Computed values

ZrNbSi2Bi2 in P4mm, under uniaxial strain of +2.4% in the [001] direction, other dimensions fixed by PET-MAD-S 1.6 (machine-learned potential) → strain-induced change in total energy 3.774 meV atom⁻¹, uniaxial stress (+ tensile, − compressive) 2.237 GPa
Ta3Ti2W3 in Immm by PET-OMat-S (machine-learned potential) → G_H 48.46 GPa, VRH-averaged elastic modulus E 134.0 GPa, polycrystalline Poisson's ratio ν (Hill average) 0.383, longitudinal wave speed c_L in a polycrystal 4.196 km/s, v_t (polycrystal) 1.829 km/s, θ_D from the mean sound velocity 238.9 K
ruthenium silver fluoride RuAgF6 in R-3 by r2SCAN meta-GGA → average volume per atom 14 A^3/atom
CH7F5N6O2S in P-1, at a pressure of 1 GPa by r2SCAN+D3(BJ) → lowest zone-center optical phonon frequency (negative if imaginary) 44.78 cm-1
lanthanum lutetium aluminum oxide LaLuAl2O6 in P4/mmm by DFT (PBEsol) → average volume per atom 10 A^3/atom
sodium lithium calcium bromide NaLiCa2Br6 in R3, lattice parameters set to NaLiCa2Cl6 values by HSE06 hybrid DFT → mean nearest-neighbour distance 2.647 angstrom, mean bond length between the Br site and its 4 nearest neighbours 2.751 angstrom
AuNiSn intermetallic in P-62m, (11-20) biaxial strain, ε_∥ = +1.6%, ε_⊥ = 0 by HSE06 hybrid DFT → DOS near E_F (about ±0.2 eV) 0.451 states/eV per atom
LiZrNiIn intermetallic in P4_222 by HSE06 hybrid DFT (remark: doubtful: it includes the strain energy of another functional's geometry) → ΔE_f -0.2 eV atom⁻¹
Ta2Ir5RuAl4 intermetallic in I4/mmm by MACE-MPA-0 (machine-learned potential) → ΔE_f -0.8 eV atom⁻¹
zirconium trisulfide in Cmcm, +0.5% [001] uniaxial strain by rev-vdW-DF2 (remark: doubtful) → hole conductivity effective mass (directional harmonic mean) 1.217 m0; vs experiment: unstrained ZrS3 (P21/m): hole mass = 0.87 m_e (along b, nano-ARPES)
Cd5HgS3Se3 in P3m1 by SevenNet-l3i5 (machine-learned potential) (remark: without LO-TO splitting) → maximum zone-center phonon frequency (no LO-TO splitting) 258 cm-1
wurtz-kesterite copper zinc silicon sulfide, -1.5% [100] uniaxial strain by HSE06 hybrid DFT → a 6.051 angstrom, b-axis length 6.432 angstrom, cell length c 9.611 angstrom, density 3.982 g/cm³, mean nearest-neighbour distance 2.199 angstrom, distance from copper to the closest atom in its first coordination shell 2.296 angstrom; vs experiment: Cu2ZnSiS4 (Pc): a = 6.134 Å (synchrotron powder X-ray diffraction, on the paper's own axes); unstrained Cu2ZnSiS4 (orthorhombic wurtz-stannite, Pmn21): density = 3.94 g/cm³ (observed)
CsPH in C2/m by HSE06 hybrid DFT → calculated direct band gap 1.528 eV, hole conductivity effective mass (directional harmonic mean) 0.625 m0
TiRuNi3Si3 in Amm2 by r2SCAN meta-GGA → ΔE_f -0.5 eV atom⁻¹
C6H4Br2O2S in Pc, -2% biaxial strain in the (001) plane by r2SCAN+D3(BJ) → longest S bond length in the first coordination shell 1.725 angstrom, strain perpendicular to the (001) plane 0.962 %
SrHfTeO6 in P312 by MACE-MPA-0 (machine-learned potential) → G_H 43.93 GPa, VRH-averaged elastic modulus E 113.2 GPa, elastic stiffness constant C11 210.8 GPa, elastic stiffness constant C12 100.7 GPa, elastic stiffness constant C13 43.65 GPa, elastic stiffness constant C33 94.83 GPa